{"formula": "vacancy-ordered double perovskite Cl₆Cs₂Sn", "xc": "GLLB-SC", "electron effective mass [m_0]": 0.73}
{"formula": "Ni₂Pd", "sg": "No. 139", "case": "without spin polarization", "xc": "PBE", "unit-cell parameter a [Å]": 2.675, "cell parameter along the c axis [Å]": 10.39, "mass density [g/cc]": 9.997, "mean NN distance [Å]": 2.502}
{"formula": "CHf₂N₃Nb₂", "sg": "No. 139", "case": "pressure: 10 GPa", "xc": "PBEsol", "electronic DOS in a window of about ±0.2 eV centered on the Fermi energy [states/eV per atom]": 0.349}
{"formula": "rock-salt NTi", "sg": "No. 225", "case": "-2% axial strain in the [001] direction", "xc": "rSCAN", "electronic DOS in a window of about ±0.2 eV centered on the Fermi energy [states/eV per atom]": 0.400, "Fermi velocity averaged over the Fermi surface [10⁵ m/s]": 7.415, "strain energy [meV/atom]": 7.636, "tension-positive uniaxial stress [GPa]": -12.85}
{"formula": "GeZnSSe", "sg": "P-6m2", "case": "at 3 GPa", "xc": "GLLB-SC", "computed minimum vertical band gap [eV]": 0.820}
{"formula": "CIn₆S", "sg": "No. 187", "xc": "MACE-MPA-0 (machine-learned potential)", "volume per atom [Å^3/atom]": 27.5}
{"formula": "Hf₄N₅W", "sg": "No. 139", "xc": "LAK", "remark": "doubtful", "electronic DOS in a window of about ±0.2 eV centered on the Fermi energy [states/eV per atom]": 0.318}
{"formula": "W3Fe", "sg": "R-3m", "xc": "vdW-DF-C09", "remark": "doubtful: it includes the strain energy of another functional's geometry", "heat of formation [eV atom⁻¹]": 0.15}
{"formula": "KLi2MnO3", "sg": "Cmcm", "xc": "PBE+U", "total magnetic moment per atom [μB/atom]": 0.00}
{"formula": "SrLaFeTiO6", "sg": "F-43m", "case": "-1.5% uniaxial strain along [111]", "xc": "PBEsol", "unit-cell parameter a [Å]": 7.623, "mass density [g/cc]": 6.393, "mean NN distance [Å]": 2.044, "smallest first-neighbour distance of strontium [Å]": 2.673, "longest Sr–X distance (X = first-shell neighbor) [Å]": 2.713, "⟨ε⊥⟩ [%]": 0.433}
{"formula": "Ba₂BiO₆Sb", "sg": "No. 225", "case": "+1% axial strain in the [111] direction", "xc": "PBE", "remark": "doubtful", "electron effective mass [m_0]": 0.30}
{"formula": "InSe", "sg": "No. 160", "xc": "PBE+D3", "computed bandgap energy [eV]": 0.22, "measured": "band gap 1.32 eV (rhombohedral, indirect)"}
{"formula": "GdCuSb", "sg": "P63/mmc", "xc": "PBEsol", "maximum atom-resolved spin moment [μB]": 6.971}
{"formula": "CSi", "sg": "No. 156", "xc": "r²SCAN", "electronic DOS in a window of about ±0.2 eV centered on the Fermi energy [states/eV per atom]": 0.160}
{"formula": "rock-salt IRb", "case": "pressure: 3 GPa", "xc": "PBEsol", "electron effective mass [m_0]": 0.29, "measured": "IRb (Fm-3m) at ambient pressure: electron mass 0.72 m_e (polaron mass, low temperature, cyclotron resonance)"}
{"formula": "GeNi₆Si", "sg": "No. 123", "case": "-3% (001) biaxial strain", "xc": "PBEsol", "volume per atom [Å^3/atom]": 10.4}
{"formula": "Mo₃N₄W", "sg": "No. 64", "xc": "AM05", "remark": "doubtful: the cells may differ in a second way, such as a distortion that only some of them made, so their differences needn't come from the stated change", "volume per atom [Å^3/atom]": 9.8}
{"formula": "Ag3Cu3Sb2", "sg": "Pmm2", "xc": "LAK", "electronic DOS in a window of about ±0.2 eV centered on the Fermi energy [states/eV per atom]": 0.244}
{"formula": "zinc-blende ZnS", "sg": "F-43m", "case": "-1.5% biaxial strain in the (001) plane", "xc": "PBE+D3(BJ)", "strain energy [meV/atom]": 3.040, "average in-plane stress (σxx + σyy)/2 (tensile > 0) [GPa]": -1.374}
{"formula": "Ga₅N₇Y₂", "sg": "No. 166", "xc": "PBEsol", "electron effective mass [m_0]": 0.27}
{"formula": "Ag₃Bi", "sg": "No. 25", "case": "at the lattice parameters of Ag₃Sb", "xc": "r²SCAN", "mean NN distance [Å]": 2.908, "average Bi-site bond length (12 nearest neighbors) [Å]": 3.060}
{"formula": "CuNi", "sg": "No. 187", "xc": "EAM (force field)", "ΔE relative to P4/mmm [meV/atom]": 4.16}
{"formula": "As₃GaIn₃P", "sg": "No. 6", "case": "-2.4% (100) biaxial strain", "xc": "PBEsol", "unit-cell parameter a [Å]": 6.083, "unit cell dimension b [Å]": 4.089, "cell parameter along the c axis [Å]": 16.37, "mass density [g/cc]": 5.463, "mean NN distance [Å]": 2.497, "smallest first-neighbour distance of indium [Å]": 2.512}
{"formula": "Cd₃HgTe₄", "sg": "No. 8", "case": "-1.5% (010) biaxial strain", "xc": "PBEsol", "unit-cell parameter a [Å]": 16.77, "unit cell dimension b [Å]": 4.669, "cell parameter along the c axis [Å]": 7.824, "mass density [g/cc]": 6.426, "mean NN distance [Å]": 2.795, "smallest first-neighbour distance of tellurium [Å]": 2.792}
{"formula": "CdO₂Sn", "sg": "No. 99", "xc": "r²SCAN+D3(BJ)", "remark": "without LO-TO splitting", "highest-frequency Γ mode without LO–TO splitting [cm-1]": 501}
{"formula": "zinc-blende ClCu", "case": "+1.5% (110) biaxial strain", "xc": "GFN1-xTB (tight binding)", "volume per atom [Å^3/atom]": 21.1, "measured": "unstrained ClCu (F-43m): volume 19.90 Å³/atom (diffraction)"}
{"formula": "wurtzite CdSe", "sg": "No. 186", "xc": "PBE+D4", "volume per atom [Å^3/atom]": 29.1, "measured": "volume 28.05 Å³/atom (diffraction)"}
{"formula": "BiFeO₃", "sg": "No. 161", "xc": "PBEsol", "remark": "not the ground state", "volume per atom [Å^3/atom]": 11.5, "measured": "volume 12.40 Å³/atom (10 K, diffraction)"}
{"formula": "layered LiO₂Ti", "case": "-1.6% axial strain in the [11̄00] direction", "xc": "PBEsol", "unit-cell parameter a [Å]": 2.846, "cell parameter along the c axis [Å]": 14.86, "mass density [g/cc]": 4.107, "mean NN distance [Å]": 2.041, "smallest first-neighbour distance of oxygen [Å]": 2.030, "longest O–X distance (X = first-shell neighbor) [Å]": 2.105, "measured": "unstrained LiO2Ti (Fm-3m): density 3.8 g/cm³ (powder, cubic, disordered Li and Ti)"}
{"formula": "NbSi₆TaW", "sg": "No. 107", "xc": "PBE", "volume per atom [Å^3/atom]": 14.4}
{"formula": "NbMoSe4", "case": "sheet", "xc": "RPBE", "electronic DOS in a window of about ±0.2 eV centered on the Fermi energy [states/eV per atom]": 0.640}
{"formula": "Heusler Co₂FeIn", "xc": "PBE", "total magnetic moment per atom [μB/atom]": 1.29}